Calculated properties

We ran PET-MAD-S 1.6 (machine-learned potential) on monoclinic YSc2InN4 (space group P2/m, monoclinic) (+1% axial strain along [001] at fixed cross-section) and found that its elastic strain energy is 1.402 meV per atom and its axial stress under uniaxial loading (tensile positive) is 3.498 GPa.
When monoclinic NaHS (space group P2_1/m, monoclinic) ([001]–[010] shear strain: +5.4%) is calculated with PBEsol, the lowest optical-branch frequency at the BZ center (negative for an imaginary mode) is 77.40 1/cm.
We ran rev-vdW-DF2 on AlP (space group P63/mmc) (at 2 GPa) (remark: doubtful) and found that its density of states within about 0.2 eV of the Fermi energy is 0.073 states/eV per atom.
We ran PBEsol on CsRbSn2Cl6 (space group P4/mmm) and found that its mean atomic volume is 33.2 A^3/atom.
We ran AM05 on rhombohedral ordered CdSn0.5Si0.5O3 (space group R3, rhombohedral) (remark: doubtful) and found that its hole eff. mass (directional harmonic avg.) is 2.342 m_0.
We ran PBEsol on monoclinic OsRu3As8 (space group C2/m, monoclinic) and found that its ΔHf is -0.38 eV/atom.
We ran PBEsol on Fe3C4 (space group Fd-3m) and found that its mean atomic volume is 9.2 A^3/atom.
When monoclinic ordered PtNiGa1.5Al1.5 (space group Pm, monoclinic) ((001) biaxial strain, ε = +1.5%) is calculated with RPBE, the density of states within about 0.2 eV of the Fermi energy is 0.234 states/eV per atom, the elastic strain energy is 5.149 meV per atom and the mean biaxial stress (tension positive) is 3.379 GPa.
We ran PBEsol on tetragonal Ba2SnTiO6 (space group P4/mmm, tetragonal) (starting from the P4/mmm structure) and found that its calculated electronic band gap is 1.73 eV.
When tetragonal EuPb3 (space group P4/mmm, tetragonal) is calculated with r2SCAN, the net magnetization is 0.00 Bohr magnetons per atom.
When orthorhombic BiSbTe3 (space group Immm, orthorhombic) is calculated with LDA, the ΔHf is -0.05 eV/atom.
When HfNbIr2O8 (space group C2/m) is calculated with SCAN, the calculated electronic band gap is 0.00 eV.
When PbS (Fm-3m) is measured, the smallest direct gap is 0.41 eV (rocksalt, 300 K, direct). When galena (PbS) (space group Fm-3m) is calculated with GW (G0W0@PBE), the calculated direct band gap is 0.602 eV.
We ran LDA on a two-dimensional crystal of ordered Hf0.5Ti0.5S3 (remark: doubtful) and found that its conduction band minimum below the vacuum level is 5.46 eV.
We ran PBE on hexagonal WMo2VSe8 (space group P-6m2, hexagonal) (biaxially strained by +1.5% in the (0001) plane, cell otherwise fixed) and found that its density of states within about 0.4 eV of the Fermi energy is 0.147 states/eV per atom, its spin polarization near EF is -27.77 % and its largest local magnetic moment (spin contribution) is 1.173 μ_B.
Measurements on unstrained SiC (R3m) find a volume of 10.35 Å³/atom (diffraction). When 4H-SiC (space group P63mc) (+1% biaxial strain in the (0001) plane) is calculated with GFN1-xTB (tight binding), the mean atomic volume is 11.5 A^3/atom.
We ran PBEsol+U on monoclinic ordered Ta0.5Nb0.5AsO5 (space group Pm, monoclinic) and found that its conduction-band effective mass is 0.37 m_0.
We ran LDA on CoCu3Al3 (space group R3m) (+2.4% biaxial strain in the (0001) plane, other dimensions held) and found that its calculated electronic band gap is 0.00 eV.
When orthorhombic ordered SrCuSi0.5Ge0.5 (space group Pmm2, orthorhombic) ((001) biaxial strain, ε = +2%) is calculated with PET-MAD-S 1.6 (machine-learned potential), the elastic strain energy is 5.159 meV per atom and the mean biaxial stress (tension positive) is 1.757 GPa.
Experiment gives Zr (Im-3m) a volume of 23.72 Å³/atom (diffraction). We ran LDA on omega-Zr (space group P6/mmm, hexagonal) and found that its mean atomic volume is 21.6 A^3/atom.
When monoclinic YScO3 (space group P2/m, monoclinic) is calculated with SevenNet-0 (machine-learned potential), the mean atomic volume is 12.7 A^3/atom.
We ran PBE on monoclinic ordered AlTa0.5Nb0.5O4 (space group Cm, monoclinic) ((001) biaxial strain, ε = +0.75%) (remark: doubtful) and found that its hole eff. mass (directional harmonic avg.) is 2.992 m_0.
We ran LDA on cubic GaN (remark: doubtful: it includes the strain energy of another functional's geometry) and found that its total-energy difference E − E_P63mc is -276.1 meV per atom.
Experiment gives InAs (Fm-3m) a bulk modulus of 40.6 GPa (rock-salt, high-pressure phase, extrapolated to zero pressure, EDXD). We ran r2SCAN on rock-salt InAs (space group Fm-3m) and found that its bulk modulus K is 72 GPa.